Computed values

PBE+D3 run on Hg-1223 (HgBa2Ca2Cu3O8), biaxially strained by -0.5% in the (001) plane (remark: doubtful: the average over energy may be far from the value at the Fermi level itself, and can even change the other way) finished: mean density of states in a window of roughly ±0.4 eV centred on EF = 0.142 states/eV per atom
AM05 run on Ba2CaTi3O9 (space group Cmmm, no. 65), under +2.4% shear between [001] and [100] finished: orientationally averaged effective hole mass (harmonic average) = 1.144 m₀
DFT-PBEsol run on In3AlP2Bi2 (space group R3m) finished: lowest optical phonon frequency at Γ (imaginary shown as negative) = 17.29 cm⁻¹
DFT-PBE run on NbS2, sheet, under an in-plane biaxial strain of +3% finished: WF = 5.34 eV
LAK run on cubic CeO2, biaxially strained by +0.5% in the (111) plane finished: calculated smallest valence-to-conduction band gap at the same k-point = 2.222 eV [expt.: unstrained CeO2 (cubic fluorite, Fm-3m): smallest direct gap 3.27 eV (powder, UV-vis absorption)]
PET-OMat-S (machine-learned potential) run on TaCoAl2 (space group Fmmm) finished: formation energy = -0.09 eV per atom
DFT-PBE run on TaNbO5 (space group P21/m, no. 11) finished: formation energy = -2.74 eV per atom
PBE+D3 run on ordered Sn0.75Si0.25C (space group P-43m, no. 215), biaxially strained by +0.8% in the (001) plane finished: average volume per atom = 14.9 Å³ per atom
DFT-PBE run on Pb3GeSSe2Te, sheet finished: cell length a = 4.326 angstrom, b-axis lattice constant = 8.713 angstrom, mean nearest-neighbour (NN) spacing = 2.748 angstrom, thickness d from the bottommost to the topmost atom = 3.149 angstrom
DFT-PBEsol run on WMoSe3Te, sheet, uniaxial strain of +1.5% in the sheet plane, transverse to the shortest primitive vector finished: orientationally averaged effective hole mass (harmonic average) = 0.570 m₀, elastic strain energy = 2.355 meV/atom, uniaxial stress (tension positive) = 1.590 N/m
DFT-PBE run on Sr2NbTiO6 (space group I4/m, no. 87) finished: mean density of states in a window of roughly ±0.2 eV centred on EF = 0.226 states/eV per atom
DFT-HSE06 run on CsCdI3 (space group Pm-3m) finished: calculated band gap = 0.59 eV
DFT-PBE run on Mn4NiSb2 (space group I4/mcm, no. 140) finished: formation energy = 0.07 eV per atom
MACE-MPA-0 (machine-learned potential) run on Fe5Ni (space group R-3m, no. 166), biaxially strained by -0.8% in the (11-20) plane finished: average volume per atom = 13.7 Å³ per atom
SevenNet-0 (machine-learned potential) run on VWO5 (space group Amm2, no. 38) (remark: without LO-TO splitting) finished: highest phonon wavenumber at q = 0 (without LO–TO splitting) = 742 cm⁻¹
rSCAN run on W3Mo5N8 (space group P-3m1), at 12 GPa finished: mean density of states in a window of roughly ±0.4 eV centred on EF = 0.349 states/eV per atom